Computed values

| crystal | symmetry | case | theory | volume [Å³ per atom] | experimental value |
|---|---|---|---|---|---|
| NbRh3In2 | P4/mmm | - | DFT-PBEsol | 15.9 | - |
| Ca4NPTe | Cmcm, orthorhombic | - | PET-OMat-S (machine-learned potential) | 24.5 | - |
| Al2GaPt9 | P-3m1, trigonal | - | PET-OMat-S (machine-learned potential) | 15.1 | - |
| Ba4CaO5 | I4/m, tetragonal | - | SevenNet-l3i5 (machine-learned potential) | 20.5 | - |
| NaCaLuH6 | P-6 | - | PET-OMat-S (machine-learned potential) | 10.9 | - |
| AlF6HgRb | P312, trigonal | - | SevenNet-l3i5 (machine-learned potential) | 18.4 | - |
| SiZr2 | I4/mcm, tetragonal | - | DFT (LDA) | 18.5 | volume = 19.29 Å³/atom (diffraction) |
| layered hexagonal MgMoN2 | - | (10-10) plane strained biaxially by -1.5% | DFT-r2SCAN | 9.4 | unstrained MgMoN2 (P63/mmc): volume = 9.68 Å³/atom (298 K, diffraction) |
| GaO6Y3 | Cmc21, orthorhombic | - | DFT-PBEsol | 13.0 | - |
| Br3CsK2 | Immm, orthorhombic | at a pressure of 2 GPa | MACE-MPA-0 (machine-learned potential) | 37.1 | - |
| Br5FrK4 | Immm, orthorhombic | - | r2SCAN+D3(BJ) | 38.5 | - |
| O2Ta | P-3m1, trigonal | - | r2SCAN+D3(BJ) | 12.5 | O2Ta (I41/a): volume = 11.31 Å³/atom (diffraction) |